First-principles data

bcc Fe | LDA | bulk modulus 255 GPa; vs measured: bulk modulus = 166.4 GPa (body-centered cubic, ultrasonic)
barium silver arsenide (BaAgAs) in P6$_3$/mmc | r²SCAN | bulk modulus 50 GPa
bismuth copper indium oxide (BiCu$_2$InO$_4$) in P2/m | MACE-MPA-0 (machine-learned potential) | bulk modulus 96 GPa
wurtzite SiGe | PBE | bulk modulus 74 GPa
Sn$_2$GeSiO$_8$ in P2 | SevenNet-0 (machine-learned potential) | bulk modulus 205 GPa
NaLiTe in P4/nmm | PET-OMAD-S (machine-learned potential) | bulk modulus 24 GPa
InGaPAs in Pmm2 | LDA | bulk modulus 72 GPa
B$_4$SbAs$_3$ in P-43m | PBE+D3 | bulk modulus 119 GPa
HfSSe in P3m1 | PBE+D3(BJ) | bulk modulus 38 GPa
CoPtAl$_2$ intermetallic in Fm-3m | MACE-MPA-0 (machine-learned potential) | bulk modulus 185 GPa
tantalum tungsten nitride (TaW$_2$N$_3$) in P-6m2 | PBE | bulk modulus 364 GPa
B2 ScCu | PET-OMAD-S (machine-learned potential) | bulk modulus 90 GPa